crystal, symmetry, case, theory, remark, result, measured
InTl4Br5(1 0 0) surface, "I4/m, tetragonal", 20.7 Å film, DFT-r2SCAN, -, electron affinity 2.96 eV, -
PbMgSe2, "C2/m, monoclinic", "P_Se defect (next to 3 Mg and 3 Pb), 1 in 16", DFT-PBEsol, doubtful: it relaxed to a cell whose proportions differ from the given one's by over 8%, theoretical widest gap near the Fermi level 0.518 eV; theoretical gap between filled and empty levels 0.000 eV, -
Au3Hf2(1 0 1) surface, "P4/nmm, tetragonal", 10.2 Å film, DFT-PBEsol, -, surface energy 2.14 J/m², -
ZnTe, F-43m, "Ta substituting for Zn, 1 in 16", HSE03, -, theoretical widest gap near the Fermi level 1.393 eV; net spin moment of the cell 3 μB; largest spin moment on one atom 1.310 μB, "undoped ZnTe (zinc blende, F-43m): band gap 2.25 eV"
ZnNiPt2(1 0 0) surface, "I4/mmm, tetragonal", 9.7 Å film, PBEsol+DMFT, -, largest lasting moment of a d shell in the paramagnet 0.763 μB; largest instantaneous moment of a d shell 1.062 μB; mass enhancement of the quasiparticles 2.201, -
RhCaSb2, "P4/nmm, tetragonal", -, BLYP, doubtful, density of states within about 0.2 eV of the Fermi level 0.766 states/eV per atom, -
RhTeBr, "C2/m, monoclinic", "2D form, 2 layers", HSE06+D3, -, ionization energy 5.93 eV, -
half-Heusler PdMgSb(1 1 0) surface, -, 11.1 Å film, vdW-DF2, -, density of states within about 0.2 eV of the Fermi level 0.395 states/eV per atom, -
primitive-mixed CuAu SnZnCu2S4, -, "V_Cu⁰ defect, 32-atom cell, from the pure elements", BLYP, -, formation energy 0.83 eV, -
In2Rh(1 0 1) surface, "I4/mcm, tetragonal", 4.3 Å film, DFT-PBEsol, -, work function 4.22 eV, -
Mo2V7, "C2/m, monoclinic", -, DFT-PBEsol, -, density of states within about 0.2 eV of the Fermi level 1.337 states/eV per atom; shear modulus (Hill average) 44.71 GPa; Young's modulus (Hill average) 125.4 GPa; Poisson's ratio (Hill average) 0.402; longitudinal speed of sound in a polycrystal 6.022 km/s; transverse speed of sound in a polycrystal 2.437 km/s, -
Zn3MgS4, "P-43m, cubic", -, DFT (LDA), -, theoretical widest gap near the Fermi level 2.321 eV; theoretical gap between filled and empty levels 2.321 eV, "Zn0.75Mg0.25S (alloy, P63mc): band gap 3.95 eV (film, 300 K, optical transmission)"
Ag3Pt2Sc3, "P-62m, hexagonal", -, DFT-PBEsol, -, density of states within about 0.4 eV of the Fermi level 0.584 states/eV per atom; shear modulus (Hill average) 40.29 GPa; Young's modulus (Hill average) 107.8 GPa; elastic constant C11 176.9 GPa; elastic constant C12 91.77 GPa; elastic constant C13 90.45 GPa, -
Hf2Si(10-10) surface, "P-62m, hexagonal", 12.5 Å film, DFT-r2SCAN, -, work function 3.90 eV, -
Sc2PdCuAl4, Amm2, -, DFT-PBEsol, -, density of states within about 0.2 eV of the Fermi level 0.315 states/eV per atom; shear modulus (Hill average) 66.35 GPa; Young's modulus (Hill average) 165.6 GPa; Poisson's ratio (Hill average) 0.248; longitudinal speed of sound in a polycrystal 6.542 km/s; transverse speed of sound in a polycrystal 3.789 km/s, -
PbIr4Ge3, "Pm, monoclinic", -, PET-OMAD-S (machine-learned potential), doubtful: the cell and its end members may not have kept one structure, energy of mixing from IrGe and IrPb in the Pnma structure 54.60 meV/atom, -